arsenopyrite (iron arsenic sulfide) / PBEsol / theoretical density: 6.491 g cm⁻³ / mean NN distance: 2.224 angstrom / length of lattice vector a: 5.661 angstrom / cell parameter along the b axis: 5.593 angstrom / unit cell dimension c: 5.684 angstrom / angle β between the conventional lattice vectors a and c: 112.2 ° [experiment: density 6.07 g/cm³ (arsenopyrite, specific gravity), a = 5.761, b = 5.684, c = 5.767 Å (single crystal, 298 K, single-crystal X-ray diffraction, on the paper's own axes)]
monoclinic C₇Ge₄Si in Cm / r2SCAN / theoretical density: 4.668 g cm⁻³ / mean NN distance: 1.745 angstrom / length of lattice vector a: 13.26 angstrom / cell parameter along the b axis: 2.858 angstrom / unit cell dimension c: 7.697 angstrom / angle β between the conventional lattice vectors a and c: 100.9 °
orthorhombic I₂SSb₂Se in Pmn2₁ / PBEsol / theoretical density: 5.138 g cm⁻³ / mean NN distance: 2.762 angstrom / length of lattice vector a: 4.075 angstrom / cell parameter along the b axis: 10.20 angstrom / unit cell dimension c: 9.459 angstrom / average distance between S and its 3 nearest neighbours: 2.628 angstrom
monoclinic In₈S₅Se in P2/m / LDA / theoretical density: 5.660 g cm⁻³ / mean NN distance: 2.590 angstrom / length of lattice vector a: 11.96 angstrom / cell parameter along the b axis: 3.908 angstrom / unit cell dimension c: 14.53 angstrom / angle β between the conventional lattice vectors a and c: 90.11 °
monoclinic AsPSnZn in Cc / r2SCAN / theoretical density: 5.038 g cm⁻³ / mean NN distance: 2.437 angstrom / length of lattice vector a: 8.141 angstrom / cell parameter along the b axis: 8.143 angstrom / unit cell dimension c: 7.059 angstrom / angle β between the conventional lattice vectors a and c: 125.2 °
cubic CGe₃Si₄ in P4̄3m / PBEsol / theoretical density: 3.964 g cm⁻³ / mean NN distance: 2.143 angstrom / length of lattice vector a: 5.234 angstrom / average distance between C and its 4 nearest neighbours: 2.010 angstrom / average distance between Ge and its 4 nearest neighbours: 2.364 angstrom
monoclinic CHf₅N₃P in Cm / r2SCAN / theoretical density: 12.55 g cm⁻³ / mean NN distance: 2.246 angstrom / length of lattice vector a: 10.46 angstrom / cell parameter along the b axis: 4.719 angstrom / unit cell dimension c: 7.391 angstrom / angle β between the conventional lattice vectors a and c: 134.9 °
monoclinic MoO₁₀VW₂ in Cm / PBEsol / theoretical density: 6.268 g cm⁻³ / mean NN distance: 1.880 angstrom / length of lattice vector a: 7.540 angstrom / cell parameter along the b axis: 7.498 angstrom / unit cell dimension c: 6.596 angstrom / angle β between the conventional lattice vectors a and c: 106.6 °
monoclinic Ga₃In₅P₄Sb₄ in Pm / PBEsol / theoretical density: 5.235 g cm⁻³ / mean NN distance: 2.545 angstrom / length of lattice vector a: 7.414 angstrom / cell parameter along the b axis: 4.264 angstrom / unit cell dimension c: 14.20 angstrom / angle β between the conventional lattice vectors a and c: 99.81 °
monoclinic AsBiSb₂Se₃Te₃ in Pm / PBE+D3(BJ) / theoretical density: 6.718 g cm⁻³ / mean NN distance: 2.872 angstrom / length of lattice vector a: 7.156 angstrom / cell parameter along the b axis: 4.116 angstrom / unit cell dimension c: 19.40 angstrom / angle β between the conventional lattice vectors a and c: 97.01 °
cubic Al₃In in Pm3̄m / r2SCAN / theoretical density: 4.396 g cm⁻³ / mean NN distance: 2.968 angstrom / length of lattice vector a: 4.197 angstrom / average distance between Al and its 12 nearest neighbours: 2.968 angstrom / average distance between In and its 12 nearest neighbours: 2.968 angstrom
orthorhombic AlInPSb in Pmm2 / PBEsol / theoretical density: 4.533 g cm⁻³ / mean NN distance: 2.522 angstrom / average distance between In and its 4 nearest neighbours: 2.669 angstrom / average distance between Al and its 4 nearest neighbours: 2.535 angstrom
orthorhombic BrCdCl₅Cs₂Pb in Pmmm / r2SCAN / theoretical density: 4.165 g cm⁻³ / mean NN distance: 2.919 angstrom / length of lattice vector a: 5.529 angstrom / cell parameter along the b axis: 5.608 angstrom / unit cell dimension c: 10.83 angstrom / average distance between Br and its 2 nearest neighbours: 2.804 angstrom
hexagonal Re₂Ti in P6₃/mmc / r2SCAN / theoretical density: 14.43 g cm⁻³ / mean NN distance: 2.673 angstrom / length of lattice vector a: 5.160 angstrom / unit cell dimension c: 8.391 angstrom / average distance between Ti and its 16 nearest neighbours: 3.050 angstrom
cubic Ba₄O₁₂PbZr₃ in Im3̄m / LDA / theoretical density: 6.950 g cm⁻³ / mean NN distance: 2.246 angstrom / length of lattice vector a: 8.359 angstrom / average distance between Zr and its 6 nearest neighbours: 2.076 angstrom / average distance between Pb and its 6 nearest neighbours: 2.131 angstrom
orthorhombic Al₄As₃BSb₂ in Imm2 / PBEsol / theoretical density: 4.203 g cm⁻³ / mean NN distance: 2.385 angstrom / length of lattice vector a: 3.996 angstrom / cell parameter along the b axis: 20.20 angstrom / unit cell dimension c: 5.747 angstrom / average distance from Sb to the nearest atom: 2.277 angstrom
triclinic Al₃As₆Ga₂In in P1 / PBEsol / theoretical density: 4.594 g cm⁻³ / mean NN distance: 2.465 angstrom / length of lattice vector a: 7.030 angstrom / cell parameter along the b axis: 7.030 angstrom / unit cell dimension c: 7.031 angstrom / average distance between In and its 4 nearest neighbours: 2.609 angstrom
orthorhombic C₂LiNa in Imm2 / r2SCAN / theoretical density: 1.482 g cm⁻³ / mean NN distance: 1.822 angstrom / average distance between Li and its 7 nearest neighbours: 2.596 angstrom / average distance between Na and its 7 nearest neighbours: 2.562 angstrom
cubic C₃Hf₄N in Pm3̄m / PBE / theoretical density: 12.78 g cm⁻³ / mean NN distance: 2.315 angstrom / length of lattice vector a: 4.631 angstrom / average distance between N and its 6 nearest neighbours: 2.315 angstrom / average distance between C and its 6 nearest neighbours: 2.315 angstrom
orthorhombic GeHfO₈SiSn in Imm2 / PBEsol / theoretical density: 6.971 g cm⁻³ / mean NN distance: 1.865 angstrom / average distance between Sn and its 6 nearest neighbours: 2.059 angstrom / average distance between Hf and its 6 nearest neighbours: 2.048 angstrom
cubic BiBr₆Cs₂In in Fm3̄m / PBE / theoretical density: 4.141 g cm⁻³ / mean NN distance: 3.179 angstrom / length of lattice vector a: 11.97 angstrom / average distance between Br and its 2 nearest neighbours: 2.992 angstrom
monoclinic AlIn₃N₆Sc₂ in Cm / PBEsol / theoretical density: 5.351 g cm⁻³ / mean NN distance: 2.016 angstrom / length of lattice vector a: 5.939 angstrom / cell parameter along the b axis: 10.30 angstrom / unit cell dimension c: 5.874 angstrom / angle β between the conventional lattice vectors a and c: 109.7 °
monoclinic As₄Cd₂KRbY₂ in Cm / PBEsol / theoretical density: 5.207 g cm⁻³ / mean NN distance: 2.865 angstrom / length of lattice vector a: 14.97 angstrom / cell parameter along the b axis: 4.127 angstrom / unit cell dimension c: 8.536 angstrom / angle β between the conventional lattice vectors a and c: 90.08 °
monoclinic Ni₂Pt₃Ru in C2/m / PBEsol / theoretical density: 16.64 g cm⁻³ / mean NN distance: 2.619 angstrom / length of lattice vector a: 4.643 angstrom / cell parameter along the b axis: 8.008 angstrom / unit cell dimension c: 4.580 angstrom / angle β between the conventional lattice vectors a and c: 109.6 °
Si8Ge7C in F-43m / PBEsol / theoretical density: 3.947 g cm⁻³ / mean NN distance: 2.254 angstrom / length of lattice vector a: 10.78 angstrom / average distance between C and its 4 nearest neighbours: 2.067 angstrom / average distance between Ge and its 4 nearest neighbours: 2.379 angstrom
Sc2SnGeSb2Te8 in C222 / PBEsol / theoretical density: 6.043 g cm⁻³ / mean NN distance: 2.907 angstrom / length of lattice vector a: 8.452 angstrom / cell parameter along the b axis: 11.87 angstrom / unit cell dimension c: 8.470 angstrom / average distance between Ge and its 6 nearest neighbours: 2.956 angstrom
orthorhombic Li₄N₃PSi₂ in Amm2 / PBEsol / theoretical density: 1.608 g cm⁻³ / mean NN distance: 1.817 angstrom / length of lattice vector a: 5.580 angstrom / cell parameter along the b axis: 5.445 angstrom / unit cell dimension c: 10.67 angstrom / average distance from Si to the nearest atom: 1.608 angstrom
Al3InSe4 in P1 / r²SCAN+D3(BJ) / theoretical density: 4.016 g cm⁻³ / mean NN distance: 2.457 angstrom / length of lattice vector a: 5.605 angstrom / cell parameter along the b axis: 6.673 angstrom / unit cell dimension c: 6.694 angstrom / average distance between In and its 4 nearest neighbours: 2.678 angstrom
orthorhombic CoPt₂Si₆ in Immm / PBEsol / theoretical density: 7.784 g cm⁻³ / mean NN distance: 2.345 angstrom / length of lattice vector a: 3.903 angstrom / cell parameter along the b axis: 5.719 angstrom / unit cell dimension c: 11.81 angstrom / average distance between Pt and its 8 nearest neighbours: 2.483 angstrom
tetragonal In₃Sn in I4/mmm / PBE / theoretical density: 6.938 g cm⁻³ / mean NN distance: 3.392 angstrom / length of lattice vector a: 4.816 angstrom / unit cell dimension c: 9.557 angstrom / average distance between In and its 12 nearest neighbours: 3.397 angstrom / average distance between Sn and its 12 nearest neighbours: 3.397 angstrom
monoclinic GeHfN₂O in Cm / PBE / theoretical density: 6.085 g cm⁻³ / mean NN distance: 1.872 angstrom / length of lattice vector a: 5.681 angstrom / cell parameter along the b axis: 10.38 angstrom / unit cell dimension c: 5.536 angstrom / angle β between the conventional lattice vectors a and c: 99.14 °
tetragonal GeO₈Sn₃ in I4̄2m / PBE / theoretical density: 6.814 g cm⁻³ / mean NN distance: 1.952 angstrom / length of lattice vector a: 4.998 angstrom / unit cell dimension c: 10.86 angstrom / average distance between Sn and its 4 nearest neighbours: 2.082 angstrom